Calculated properties

When neutral V_Pd in L12 PdAu3 [Pm-3m] (Pd-rich limit, 32-atom supercell) is calculated with r2SCAN meta-GGA (remark: doubtful: it includes the strain energy of another functional's geometry), the defect formation energy is 0.95 eV.
When neutral V_Zn (4-fold site) in trigonal As1 Ca1 Sb1 Zn2 [P3m1] (calculated in a cell of 30 atoms) is calculated with DFT (PBEsol), the average nearest-neighbor outward relaxation at the defect site is -0.193 Å and the largest host-atom relaxation distance is 0.298 Å.
We ran DFT (PBEsol) on Sb_Te (next to 1 Nb and 2 W) in a sheet of Nb1 Te4 W1 (biaxially strained in plane by +3%, doped at 1 in 24) and found that its electron work function is 5.06 eV.
We ran SevenNet-l3i5 (machine-learned potential) on hexagonal sodium bismuthide (0001) [P6_3/mmc] (film thickness 14.4 Å) and found that its surface energy σ is 0.20 J m-2.
We ran vdW-DF on neutral V_Cd (next to 3 Se and 1 Te) in rhombohedral Cd2 Se1 Te1 [R3m] (calculated in a cell of 28 atoms) and found that its computed maximum bandgap in the neighbourhood of the Fermi energy is 0.834 eV and its computed HOMO-LUMO gap is 0.000 eV.
When a sheet of PbBr2 [Cmce] (2 layers) is calculated with DFT-LDA, the E_vac − E_CBM is 4.67 eV.
When Ni_Al (next to 1 As and 3 P) in monoclinic Al2 As2 Ga3 P3 [Cm] (substituted fraction x = 1/6) is calculated with PET-OMat-S (machine-learned potential), the substitution energy is 2.04 eV.
When orthorhombic S3 Se1 Sn2 (110) [Imm2] (film thickness 15.7 Å) is calculated with PBE+D3(BJ), the computed E_g is 0.57 eV.
When tetragonal Pb4 Se5 Sn1 [I4/mmm] is calculated with DFT (PBE), the average volume per atom is 29.6 A^3/atom.
When GdN (Fm-3m) is measured, the band gap is 0.95 eV (film, 95 nm, optical absorption). When a (110)-oriented surface of cubic GdN (gadolinium nitride) [Fm-3m] (film thickness 8.7 Å) is calculated with DFT (PBEsol), the computed E_g is 0.00 eV.
We ran MACE-MPA-0 (machine-learned potential) on orthorhombic B1 Fe1 Ni1 [Ima2] (remark: without LO-TO splitting) and found that its ω_max(Γ) is 486 cm⁻¹.
When monoclinic O4 Sn1 Ti1 [P2_1/c] is calculated with MACE-MPA-0 (machine-learned potential) (remark: doubtful: the cell and its end members may not have kept one structure), the mixing energy relative to SnO2 and TiO2 in the Pa-3 structure is 5.162 meV atom⁻¹.